First-principles data

With DFT (PBEsol), we obtain for tetragonal Pb₅OS₄ (space group I4/mmm, #139) a unit-cell parameter a of 4.101 Å, a lattice parameter c of 28.60 Å, a mass density of 8.150 g/cm^3 and a mean nearest-neighbor separation of 2.770 Å.
Calculations on orthorhombic titanium molybdenum boride TiMoB₃ (space group Cmcm, #63) with DFT (PBEsol) yield a unit-cell parameter a of 3.186 Å, a lattice parameter b of 18.96 Å, a lattice parameter c of 3.046 Å, a mass density of 6.361 g/cm^3 and a mean nearest-neighbor separation of 1.996 Å.
Calculations on monoclinic AgCu₅Sn₂ intermetallic (space group Pm, #6) with DFT (PBEsol) yield a unit-cell parameter a of 4.870 Å, a lattice parameter b of 4.347 Å, a lattice parameter c of 5.533 Å, a mass density of 9.400 g/cm^3, a mean nearest-neighbor separation of 2.636 Å and an angle β between the conventional lattice vectors a and c of 91.00 degrees.
With DFT (PBEsol), we obtain for rhombohedral strontium scandium tin oxide SrSc₂SnO₆ (space group R32, #155) a unit-cell parameter a of 5.622 Å, a lattice parameter c of 14.02 Å, a mass density of 5.092 g/cm^3 and a mean nearest-neighbor separation of 2.035 Å.
With DFT (PBEsol), we obtain for trigonal ordered Sc₀.₅In₀.₅N (space group P3m1, #156) a unit-cell parameter a of 3.536 Å, a lattice parameter c of 5.461 Å, a mass density of 5.274 g/cm^3, a mean nearest-neighbor separation of 2.111 Å, a shortest bond length from N to its first coordination sphere of 2.094 Å and a longest N bond length in the first coordination shell of 2.178 Å.
Calculations on tetragonal Cs₂SiCl₂F₄ (space group I4/mmm, #139) (+0.5% biaxial strain parallel to (110)) with DFT (r2SCAN) yield a unit-cell parameter a of 6.948 Å, a lattice parameter c of 8.428 Å, a mass density of 3.598 g/cm^3, a mean nearest-neighbor separation of 2.178 Å, a shortest bond length from Si to its first coordination sphere of 1.684 Å and a longest Si bond length in the first coordination shell of 1.686 Å.
Calculations on SnSb2Te4 (space group I-4m2) (-2% uniaxial strain along [001]) with DFT (PBEsol) yield a unit-cell parameter a of 6.120 Å, a lattice parameter c of 11.95 Å, a mass density of 6.474 g/cm^3, a mean nearest-neighbor separation of 3.010 Å, a shortest bond length from Te to its first coordination sphere of 2.969 Å and a longest Te bond length in the first coordination shell of 3.061 Å. In experiments on unstrained SnSb2Te4 (trigonal, R-3m), the density is 6.493 g/cm³ (calculated from lattice parameters).
With rev-vdW-DF2, we obtain for trigonal ZrTi₂S₃Se₃ (space group P3m1, #156) a unit-cell parameter a of 3.531 Å, a lattice parameter c of 17.64 Å, a mass density of 4.532 g/cm^3, a mean nearest-neighbor separation of 2.532 Å, a shortest bond length from Zr to its first coordination sphere of 2.658 Å and a longest Zr bond length in the first coordination shell of 2.661 Å.
Calculations on monoclinic platinum nickel silicide PtNi₃Si₄ (space group Pm, #6) with DFT (PBEsol) yield a unit-cell parameter a of 5.218 Å, a lattice parameter b of 3.406 Å, a lattice parameter c of 5.670 Å, a mass density of 7.966 g/cm^3, a mean nearest-neighbor separation of 2.299 Å and an angle β between the conventional lattice vectors a and c of 90.24 degrees.
Calculations on TiSi2C3 (space group P3m1) with DFT (r2SCAN) yield a unit-cell parameter a of 3.155 Å, a lattice parameter c of 15.66 Å, a mass density of 3.447 g/cm^3 and a mean nearest-neighbor separation of 1.910 Å.
Calculations on rhombohedral cadmium zinc sulfide CdZn₅S₆ (space group R3m, #160) (+1% uniaxial strain parallel to [0001]) with DFT (PBEsol) yield a unit-cell parameter a of 3.823 Å, a lattice parameter c of 57.41 Å, a mass density of 4.330 g/cm^3, a mean nearest-neighbor separation of 2.340 Å, a shortest bond length from Cd to its first coordination sphere of 2.472 Å and a longest Cd bond length in the first coordination shell of 2.518 Å.
With DFT (PBEsol), we obtain for orthorhombic sodium lanthanum titanium oxide NaLaTi₂O₆ (space group Amm2, #38) a unit-cell parameter a of 7.792 Å, a lattice parameter b of 5.446 Å, a lattice parameter c of 5.446 Å, a mass density of 5.081 g/cm^3, a mean nearest-neighbor separation of 2.073 Å and a shortest bond length from Na to its first coordination sphere of 2.707 Å.
With DFT (r2SCAN), we obtain for monoclinic In₆PAs₂Sb₃ (space group Cm, #8) a unit-cell parameter a of 5.873 Å, a lattice parameter b of 5.861 Å, a lattice parameter c of 18.28 Å, a mass density of 6.517 g/cm^3, a mean nearest-neighbor separation of 2.778 Å and an angle β between the conventional lattice vectors a and c of 90.04 degrees.
Calculations on monoclinic Y₂GeSiO₇ (space group Cm, #8) (-0.5% biaxial strain parallel to (010)) with DFT (PBE) yield a unit-cell parameter a of 6.949 Å, a lattice parameter b of 9.201 Å, a lattice parameter c of 4.868 Å, a mass density of 4.263 g/cm^3, a mean nearest-neighbor separation of 1.794 Å and a shortest bond length from Ge to its first coordination sphere of 1.752 Å.
Calculations on tetragonal scandium indium aluminum nitride ScInAl₂N₄ (space group P4/mmm, #123) with DFT (r2SCAN) yield a unit-cell parameter a of 3.085 Å, a lattice parameter c of 8.717 Å, a mass density of 5.398 g/cm^3 and a mean nearest-neighbor separation of 2.146 Å.
Calculations on InSn (space group P63/mmc) (+0.5% biaxial strain in the (11-20) plane) with DFT (PBEsol) yield a unit-cell parameter a of 4.406 Å, a lattice parameter c of 6.756 Å, a mass density of 6.873 g/cm^3, a mean nearest-neighbor separation of 3.046 Å, a shortest bond length from Sn to its first coordination sphere of 3.046 Å and a longest Sn bond length in the first coordination shell of 3.047 Å.
Calculations on rhombohedral Li₂RhPtGa₄ intermetallic (space group R3̄m, #166) with DFT (PBE) yield a unit-cell parameter a of 4.341 Å, a lattice parameter c of 21.34 Å, a mass density of 8.453 g/cm^3, a mean nearest-neighbor separation of 2.636 Å, a shortest bond length from Rh to its first coordination sphere of 2.620 Å and a longest Rh bond length in the first coordination shell of 2.645 Å.
Calculations on orthorhombic scandium iron chromium silicide Sc₂Fe₃CrSi₄ (space group Pma2, #28) with DFT (PBE) yield a unit-cell parameter a of 4.970 Å, a lattice parameter b of 7.141 Å and a lattice parameter c of 7.494 Å.
Calculations on Zr9Mn7Tl2In12 (space group Fm-3m) with DFT (PBE) yield a unit-cell parameter a of 13.51 Å.
With DFT-LDA, we obtain for orthorhombic cobalt nickel silicide CoNi₃Si₈ (space group Pmmm, #47) a unit-cell parameter a of 3.773 Å, a lattice parameter b of 5.312 Å, a lattice parameter c of 7.543 Å, a mass density of 5.049 g/cm^3, a mean nearest-neighbor separation of 2.292 Å and a shortest bond length from Si to its first coordination sphere of 2.281 Å.
Calculations on tetragonal cadmium magnesium zinc telluride Cd₄Mg₃ZnTe₈ (space group I4̄m2, #119) with DFT (PBEsol) yield a unit-cell parameter a of 9.097 Å, a lattice parameter c of 12.78 Å, a mass density of 5.050 g/cm^3, a mean nearest-neighbor separation of 2.744 Å, a shortest bond length from Zn to its first coordination sphere of 2.668 Å and a longest Zn bond length in the first coordination shell of 2.668 Å.
With DFT (PBEsol), we obtain for Si3C2Ge (space group Cm) (at 6 GPa) a unit-cell parameter a of 16.81 Å, a lattice parameter b of 2.866 Å, a lattice parameter c of 6.623 Å, a mass density of 3.998 g/cm^3, a mean nearest-neighbor separation of 1.888 Å and a shortest bond length from Si to its first coordination sphere of 1.819 Å.
Calculations on orthorhombic gold tin antimonide AuSn₈Sb (space group C222, #21) with DFT (PBE) yield a unit-cell parameter a of 6.668 Å, a lattice parameter b of 12.51 Å, a lattice parameter c of 6.792 Å, a mass density of 7.435 g/cm^3 and a mean nearest-neighbor separation of 2.950 Å.
Calculations on monoclinic cadmium magnesium tin oxide Cd₃MgSn₂O₈ (space group Pm, #6) (+2% biaxial strain parallel to (100)) with DFT (PBEsol) yield a unit-cell parameter a of 5.403 Å, a lattice parameter b of 3.235 Å, a lattice parameter c of 10.05 Å, a mass density of 6.869 g/cm^3, a mean nearest-neighbor separation of 2.115 Å and a shortest bond length from Cd to its first coordination sphere of 2.206 Å.
With PBE+D3(BJ), we obtain for trigonal ordered HfS₁.₂Se₀.₈ (space group P3m1, #156) a unit-cell parameter a of 3.650 Å, a lattice parameter c of 29.39 Å, a mass density of 6.861 g/cm^3 and a mean nearest-neighbor separation of 2.584 Å.
Calculations on cubic LiIrAl₂ intermetallic (space group Fm3̄m, #225) with DFT (PBEsol) yield a unit-cell parameter a of 5.993 Å, a mass density of 7.812 g/cm^3 and a mean nearest-neighbor separation of 2.595 Å. When it is measured, a = 6.006 Å (diffraction).
Calculations on orthorhombic silver chromium oxide Ag₄CrO₄ (space group Cmcm, #63) with PBE+U yield a unit-cell parameter a of 9.694 Å, a lattice parameter b of 8.448 Å and a lattice parameter c of 6.572 Å.
Calculations on orthorhombic GeSi₂O₆ (space group C222, #21) (+0.8% biaxial strain parallel to (001)) with DFT (PBEsol) yield a unit-cell parameter a of 5.173 Å, a lattice parameter b of 9.103 Å, a lattice parameter c of 5.601 Å, a mass density of 2.831 g/cm^3, a mean nearest-neighbor separation of 1.629 Å and a shortest bond length from Ge to its first coordination sphere of 1.732 Å.
Calculations on tetragonal strontium nickel germanide SrNi₂Ge₂ (space group I4/mmm, #139) (pressure: 6 GPa) with DFT (PBE) yield a unit-cell parameter a of 4.112 Å, a lattice parameter c of 10.03 Å, a mass density of 6.857 g/cm^3, a mean nearest-neighbor separation of 2.526 Å, a shortest bond length from Sr to its first coordination sphere of 3.210 Å and a longest Sr bond length in the first coordination shell of 4.112 Å. Measurements on SrNi2Ge2 (ThCr2Si2 type, I4/mmm) at ambient pressure find a = 4.178, c = 10.252 Å (polycrystal, powder X-ray diffraction).
With DFT (PBE), we obtain for tetragonal ordered Sn₀.₅Si₀.₅C (space group P4̄m2, #115) (+1.6% biaxial strain parallel to (001)) a unit-cell parameter a of 3.380 Å, a lattice parameter c of 4.700 Å, a mass density of 5.282 g/cm^3, a mean nearest-neighbor separation of 2.010 Å, a shortest bond length from Si to its first coordination sphere of 1.956 Å and a longest Si bond length in the first coordination shell of 1.956 Å.
With DFT (PBE), we obtain for trigonal TiSi₂TaC₄ (space group P3m1, #156) (+1.5% uniaxial strain parallel to [0001]) a unit-cell parameter a of 3.219 Å, a lattice parameter c of 10.97 Å, a mass density of 5.616 g/cm^3, a mean nearest-neighbor separation of 1.962 Å, a shortest bond length from Ti to its first coordination sphere of 2.018 Å and a longest Ti bond length in the first coordination shell of 2.129 Å.
Calculations on rhombohedral indium vanadium carbide InVC₂ (space group R3m, #160) (+3% biaxial strain parallel to (112̄0)) with DFT (PBEsol) yield a unit-cell parameter a of 3.460 Å, a lattice parameter c of 16.78 Å, a mass density of 5.593 g/cm^3, a mean nearest-neighbor separation of 1.958 Å, a shortest bond length from V to its first coordination sphere of 1.807 Å and a longest V bond length in the first coordination shell of 2.064 Å.